With DD-r²SCANH, we obtain for zinc-blende lithium iodide a computed Eg (direct) of 6.761 eV. When LiI (Fm-3m) is measured, the band gap is 6.4 eV.
Calculations on GaAlTeS in #156 (-2.4% biaxial (0001) strain at constant perpendicular cell length) with HSE06+D3(BJ) yield a computed Eg (direct) of 1.613 eV.
Calculations on 3R-MoSSe in R3m (at 4 GPa) with GFN1-xTB (tight binding) (remark: doubtful: it relaxed to a cell whose proportions differ from the given one's by over 8%) yield a computed Eg (direct) of 1.473 eV.
With ωB97X, we obtain for YScGaN₃ in #156 a computed Eg (direct) of 7.667 eV.
Calculations on Ca2NI in P63/mmc (at 0.5 GPa) with rev-vdW-DF2 yield a computed Eg (direct) of 2.562 eV.
With HSEsol, we obtain for rhombohedral perovskite potassium metaniobate (+1.5% [11̄00] uniaxial strain, lateral dimensions fixed) a computed Eg (direct) of 4.662 eV.
With HSE06+D3, we obtain for C3IN in P21/m (at 1.5 GPa) a computed Eg (direct) of 4.134 eV.
Calculations on AlN in Fm-3m (at 10 GPa) with GLLB-SC yield a computed Eg (direct) of 8.827 eV. Experiment gives AlN (F-43m) a smallest direct gap of 5.93 eV (film, spectroscopic ellipsometry).
With SCAN0, we obtain for zinc-blende gallium(III) antimonide (+2.4% biaxial (111) strain at constant perpendicular cell length) (remark: doubtful) a computed Eg (direct) of 0.885 eV. In the lab, unstrained GaSb (zinc blende, F-43m) shows a band gap of 0.72 eV (300 K, optical absorption).
With AK13, we obtain for ZrHf₂SSe₅ in #156 ([112̄0] axis strained uniaxially by -1%) a computed Eg (direct) of 1.262 eV.
With HISS, we obtain for Cu₂ZnBr₄ in #111 (under 3 GPa) a computed Eg (direct) of 3.516 eV.
Calculations on monoclinic copper germanium sulphide with HISS yield a computed Eg (direct) of 2.017 eV. As measured, it has a band gap of 1.59 eV (exciton photoluminescence).